We ran GGA-PBEsol on rhombohedral FePd (R-3m, #166) (antiferromagnetic order between adjacent (10-11) planes) and found that its magnetic moment is 0.00 μB per atom. Experiment gives FePd (alloy, Fm-3m) a saturation moment per atom of 1.685 μB (magnetic induction).
When BaCr2Bi2O (P4/mmm) is calculated with GGA-PBE, the magnetic moment is 0.99 μB per atom.
When orthorhombic MnPtTe2 (Imm2, #44) (under biaxial strain of +1.2% in the (001) plane) is calculated with GGA-PBE, the magnetic moment is 0.90 μB per atom.
When orthorhombic Ru2CoPtAl4 (Cmmm, #65) is calculated with LDA, the magnetic moment is 0.00 μB per atom.
We ran r²SCAN on MnFe4Co3 (Cmm2) and found that its magnetic moment is 2.43 μB per atom.
When trigonal TiTa2NbCo8 (P3m1, #156) is calculated with GGA-PBEsol, the magnetic moment is 0.27 μB per atom.
When monoclinic CoNiCuAl3 (Pm, #6) is calculated with WC, the magnetic moment is 0.07 μB per atom.
We ran PW91 on tetragonal VO2 (P42/mnm, #136) (at the lattice parameters of NbO2) and found that its magnetic moment is 0.33 μB per atom.
We ran LDA on Co2PtAl2 (I4/mmm) and found that its magnetic moment is 0.49 μB per atom.
When MnFePtNi9 (P3m1) (-1.6% biaxial strain in the (0001) plane) is calculated with GGA-PBEsol, the magnetic moment is 0.98 μB per atom.
We ran GGA-PBEsol on rhombohedral Ba2NdSbO6 (R-3, #148) and found that its magnetic moment is 0.30 μB per atom.
When hexagonal MoReTe4 (P-6m2, #187) (under 4.5 GPa pressure) is calculated with PBE+D3(BJ), the magnetic moment is 0.00 μB per atom.
When LuCrO3 (Pnma) is calculated with PBE+U (remark: not the ground state), the magnetic moment is 0.60 μB per atom.
When FeRhPtAl (Pmmm) (at 3 GPa) is calculated with r²SCAN+rVV10, the magnetic moment is 0.98 μB per atom.
When orthorhombic Fe3Co4Ni (Amm2, #38) is calculated with GGA-PBEsol, the magnetic moment is 1.78 μB per atom.
When trigonal VPtSSe3 (P3m1, #156) (+1.6% biaxial strain parallel to (0001), zero out-of-plane strain) is calculated with PBE+D3(BJ), the magnetic moment is 0.20 μB per atom.
We ran r²SCAN on cubic FePd3 (Pm-3m, #221) (at the lattice parameters of FeNi3) and found that its magnetic moment is 1.05 μB per atom. Experiment gives unstrained FePd3 (Cu3Au type, Pm-3m) a saturation moment per atom of 1.06 μB (300 K).
We ran r²SCAN on monoclinic KFeSn3O8 (Cm, #8) and found that its magnetic moment is 0.00 μB per atom.
When tetragonal MnFe4 (I4/mmm, #139) (under biaxial strain of +2% in the (001) plane) is calculated with WC (remark: doubtful), the magnetic moment is 1.42 μB per atom.
When orthorhombic V2In4O9 (Pbam, #55) is calculated with PBE+U, the magnetic moment is 0.00 μB per atom.
We ran GGA-PBEsol on tetragonal Fe (I4/mmm, #139) (under biaxial strain of -1% in the (001) plane) and found that its magnetic moment is 0.00 μB per atom. Experimentally, Fe (bct, I4/mmm) has a saturation moment per atom of 2.2 μB (40 K, 0.8 nm film on MgO(001), Au capped, polarised neutron reflection).
We ran RPBE on FeSe (P63mc) (remark: not the ground state) and found that its magnetic moment is 1.82 μB per atom.
We ran HSEsol on monoclinic MoV3Se8 (C2/m, #12) and found that its magnetic moment is 0.38 μB per atom.
We ran optB86b-vdW on orthorhombic Fe3Co3Pb2C2 (Pmmm, #47) (under biaxial strain of +1.5% in the (100) plane) and found that its magnetic moment is 0.59 μB per atom.